{"formula": "Rb2SiO3", "sg": "Cmcm, no. 63", "xc": "r²SCAN+rVV10", "volume [Å³ per atom]": 18.0, "experimental value": "Rb2SiO3 (P21/c): volume 19.01 Å³/atom (diffraction)"}
{"formula": "SbBr3", "sg": "P63/mcm", "xc": "r²SCAN+rVV10", "quadrupole coupling of ¹²¹Sb [mm/s]": 1.49}
{"formula": "TaNdSr2O6", "sg": "P21/c, no. 14", "xc": "DFT (r2SCAN)", "remark": "4f moments left out", "magnetic moment [μB per atom]": 0.00}
{"formula": "HfMgTl2S4", "sg": "C2/c, no. 15", "xc": "hybrid DFT (HSE06)", "theoretical band gap [eV]": 1.23}
{"formula": "UCuLi2O4", "sg": "I4/mmm, no. 139", "xc": "harmonic phonons (r²SCAN+U, with PBE+U's Born charges)", "lowest optical phonon at Γ (negative if imaginary) by r2SCAN+U [cm⁻¹]": 80, "highest phonon at Γ without the LO shift by r2SCAN+U [cm⁻¹]": 557, "lowest phonon among the waves that double the cell (negative if imaginary) by r2SCAN+U [cm⁻¹]": -123, "most imaginary phonon (negative, or 0 if there is none) by r2SCAN+U [cm⁻¹]": -123, "top of the phonon spectrum by r2SCAN+U [cm⁻¹]": 702}
{"formula": "CdNaSb", "sg": "Pnma, no. 62", "xc": "r²SCAN+rVV10", "theoretical Kane energy of the transition across the least direct gap [eV]": 0.00}
{"formula": "Sn2SiSF6", "sg": "P1", "xc": "r²SCAN+rVV10 with independent particles and HSE06's gap, where absorption reaches 1 per μm", "remark": "by direct transitions alone, 0.20 eV above the indirect gap", "photon energy at which absorption reaches 1 per μm [eV]": 3.65}
{"formula": "LiWO3(OH)·H2O", "sg": "Pc, no. 7", "xc": "r²SCAN+rVV10", "magnetic moment [μB per atom]": 0.00}
{"formula": "BeVO6P", "sg": "P1, no. 1", "xc": "TASK", "theoretical excess of the least direct gap over the band gap in TASK [eV]": 0.09}
{"formula": "rock-salt NdSe", "sg": "Fm-3m, no. 225", "xc": "r²SCAN+rVV10", "density [g/cm³]": 7.02, "energy above competing phases [meV/atom]": -69, "states at Fermi level [per eV per atom]": 0.47}
{"formula": "PdAgRb2Cl5", "sg": "P4/mmm, no. 123", "xc": "DFT-LDA", "volume [Å³ per atom]": 25.8}
{"formula": "CsMo2SbO8", "sg": "Pccm", "xc": "DFT (r2SCAN)", "volume [Å³ per atom]": 16.4}
{"formula": "Ir5Fe2Nb", "sg": "I4/mmm, no. 139", "xc": "DFT (r2SCAN)", "largest atomic moment [μB]": 3.15, "magnetisation [T]": 0.00, "size of the spin polarisation at Fermi level [%]": 0.0, "lead of parallel spins over the best other order [meV per magnetic atom]": -96}
{"formula": "WCu6SiSe8", "sg": "F-43m, no. 216", "xc": "hybrid DFT (HSE06)", "theoretical band gap [eV]": 1.72}
{"formula": "LaH2Se2Cl", "sg": "P21/m, no. 11", "xc": "DFT (r2SCAN)", "formation energy [eV per atom]": -1.29}
{"formula": "anti-CdI2-type Ti2O", "case": "compare: structure", "xc": "DFT-LDA", "theoretical band gap in LDA [eV]": 0.00}
{"formula": "Re2Sc2C3", "sg": "C2/m, no. 12", "xc": "r²SCAN+rVV10", "density [g/cm³]": 9.30, "energy above competing phases [meV/atom]": 120, "cohesive energy [eV/atom]": 7.19, "states at Fermi level [per eV per atom]": 0.34}
{"formula": "AuRh3Ba2", "sg": "R-3m, no. 166", "xc": "r²SCAN+rVV10", "volume [Å³ per atom]": 20.7}
{"formula": "Lu3Si3B2H", "sg": "P-62m, no. 189", "xc": "a learned potential, which relaxed it where DFT didn't", "volume, as a learned potential alone relaxes it [Å³ per atom]": 14.70, "formation energy, as a learned potential alone relaxes it [eV per atom]": -0.569, "energy above rivals, as a learned potential alone relaxes it [meV per atom]": 97}
{"formula": "ZrPO3N", "sg": "Ima2, no. 46", "xc": "r²SCAN+D4", "formation energy [eV per atom]": -2.64}
{"formula": "ZnCd2Hg4Tm2", "sg": "C2/m, no. 12", "xc": "DFT (r2SCAN)", "remark": "4f moments left out", "magnetic moment [μB per atom]": 0.00}
{"formula": "MoTl2O4", "sg": "C2/m, no. 12", "xc": "r²SCAN+rVV10", "magnetic moment [μB per atom]": 0.00}
{"formula": "GaKAsH", "sg": "P3m1, no. 156", "xc": "DFT (r2SCAN)", "volume [Å³ per atom]": 21.2}
{"formula": "TlLiSe", "sg": "Pnma, no. 62", "xc": "DFT (r2SCAN)", "hole mass in the lightest direction [mₑ]": 0.44, "hole mass in the heaviest direction [mₑ]": 1.42, "density-of-states mass of the holes [mₑ]": 1.11, "holes' distance to the next band at their edge [eV]": 0.62, "holes' least distance to the next band, among the states near their edge [eV]": 0.26, "distance from the holes' edge to the other spin's [eV]": 0.00}